Simulation summary

Measurements on YFe3 (R-3m) find an ordered moment of 1.77 μB (polycrystal, for Fe, 2 K, mean over Fe sites). vdW-DF-cx gives YFe3 (space group R-3m) an Y spin moment of 0.25 Bohr magnetons and a Fe spin moment of 2.06 Bohr magnetons. As measured, Ag (Fm-3m) has a bulk modulus of 100.7 GPa (298 K, isothermal). rev-vdW-DF2 gives fcc elemental silver a bulk modulus B0 of 104 GPa.